| formula | space group | case | method | remark | result | observed |
|---|---|---|---|---|---|---|
| TaS2 | R-3m | sheet, 2 layers | rSCAN | doubtful: it includes the strain energy of another functional's geometry | energy of cleavage 0.01 J/m2 | - |
| 4H-elemental silver (0001) surface | - | 16.3 Å film | PBE+D4 | doubtful: the k-mesh, or the interpolation on it, may be too coarse | density of states N(E) averaged over approximately E_F ± 0.2 eV 0.285 states/eV per atom | - |
| GaAl2As2P | Cm | - | GGA-PBE | - | bulk modulus B_0 70 GPa | - |
| Ca2P | R-3m | (11-20) surface, 14.6 Å film | GGA-PBEsol | - | electron work function 2.95 eV | - |
| HfSnO4 (001) surface | P2_1/c | 10.7 Å film | GGA-PBEsol | - | calculated smallest direct gap 2.372 eV | - |
| Zr3CN2 | Immm | - | GGA-PBE | - | density of states N(E) averaged over approximately E_F ± 0.2 eV 0.293 states/eV per atom | - |
| Fe6Co4NiPd | I4/mmm | - | PW91 | - | magnetization M 2.06 Bohr magnetons per atom | - |
| GdInO3 | C2/m | - | SevenNet-0 (machine-learned potential) | - | atomic volume 14.9 A^3/atom | GdInO3 (P63cm): volume 14.27 Å³/atom (273 K, diffraction) |